DFT results

When LaYNb₂O₈ (C2) is calculated with PBEsol (remark: doubtful: it includes the strain energy of another functional's geometry), the enthalpy of formation is -3.16 eV per atom. When RbCd4P3 (R-3m) is calculated with PET-OMat-S (machine-learned potential), the enthalpy of formation is -0.19 eV per atom. We ran PET-OMAD-S (machine-learned potential) on Na₃LiI₄ (P4̄3m) and found that its enthalpy of formation is -1.30 eV per atom. We ran LDA on Mo₄S₂Se₃Te₃ (P3m1) (remark: doubtful: it includes the strain energy of another functional's geometry) and found that its enthalpy of formation is -0.60 eV per atom. We ran PBE on La3Ti2N3O4 (Immm) and found that its enthalpy of formation is -2.51 eV per atom. We ran SevenNet-0 (machine-learned potential) on Cd₂AsF (P6̄m2) and found that its enthalpy of formation is -0.79 eV per atom. We ran PBE+rVV10L on AuAgTe4 (P2/c) (remark: doubtful: it includes the strain energy of another functional's geometry) and found that its enthalpy of formation is -0.05 eV per atom. We ran PBEsol on InAuPdSn (P3m1) and found that its enthalpy of formation is -0.37 eV per atom. We ran LDA on zinc blende CdS (F4̄3m) and found that its enthalpy of formation is -0.69 eV per atom. Experiment gives it a formation enthalpy of -147.6 kJ/mol (powder, 298 K, oxide melt drop solution calorimetry). When WC-type NbN is calculated with PBE, the enthalpy of formation is -1.17 eV per atom. Experiment gives NbN (phase not stated) a formation enthalpy of -237.42 kJ/mol (298 K). When Mo₄AlSe₈ (F4̄3m) is calculated with PBEsol, the enthalpy of formation is -0.66 eV per atom. When Sc₄Ti₃O₁₂ (R3̄) is calculated with PBEsol (remark: doubtful: it includes the strain energy of another functional's geometry), the enthalpy of formation is -3.35 eV per atom. When Sc₂CO (P6̄m2) is calculated with MACE-MPA-0 (machine-learned potential), the enthalpy of formation is -1.87 eV per atom. When Co₄NiIrCu₂ (P2/m) is calculated with LDA, the enthalpy of formation is 0.16 eV per atom. We ran r²SCAN on RuCo₃GeSi₃ (R3) and found that its enthalpy of formation is -0.40 eV per atom. When CsLiWO₄ (I4̄) is calculated with LDA, the enthalpy of formation is -2.52 eV per atom.